{"compound": "AlNbO4", "space_group": "Pnc2", "method": "SevenNet-0 (machine-learned potential)", "mean atomic volume [Å3/atom]": 10.5}
{"compound": "MgRu2Al3", "space_group": "P4/mmm, no. 123", "method": "LDA", "mean atomic volume [Å3/atom]": 14.4}
{"compound": "cubic aluminum nitride", "space_group": "F-43m, no. 216", "method": "r2SCAN+rVV10", "mean atomic volume [Å3/atom]": 10.4, "lab value": "AlN (P63mc): volume = 10.43 Å³/atom (diffraction)"}
{"compound": "NbV2Mo", "space_group": "F-43m, no. 216", "method": "LDA", "mean atomic volume [Å3/atom]": 14.4}
{"compound": "BSe (boron monoselenide)", "space_group": "Fm-3m, no. 225", "method": "r2SCAN+rVV10", "mean atomic volume [Å3/atom]": 12.9}
{"compound": "Ag2InGaTe4", "space_group": "I-42m, no. 121", "method": "HISS", "mean atomic volume [Å3/atom]": 32.0}
{"compound": "TaNb3AsP3", "space_group": "Cm", "method": "HSE06", "mean atomic volume [Å3/atom]": 16.0}
{"compound": "ZnSc2SeS3", "space_group": "Cm, no. 8", "method": "SevenNet-0 (machine-learned potential)", "mean atomic volume [Å3/atom]": 26.7}
{"compound": "MoRuIrO6", "space_group": "P3m1", "system": "+0.5% biaxial strain in the (0001) plane", "method": "HSE12s", "mean atomic volume [Å3/atom]": 9.4}
{"compound": "Au2GeSb", "space_group": "R3m", "method": "HSE06", "mean atomic volume [Å3/atom]": 21.8}
{"compound": "Ba2CaS3", "space_group": "P-3m1", "method": "PET-OMat-S (machine-learned potential)", "mean atomic volume [Å3/atom]": 30.0}
{"compound": "TiAg", "space_group": "Pmma, no. 51", "system": "+1.2% biaxial strain in the (010) plane", "method": "HSE06", "mean atomic volume [Å3/atom]": 17.6, "lab value": "unstrained TiAg (P4/mmm): volume = 17.17 Å³/atom (diffraction)"}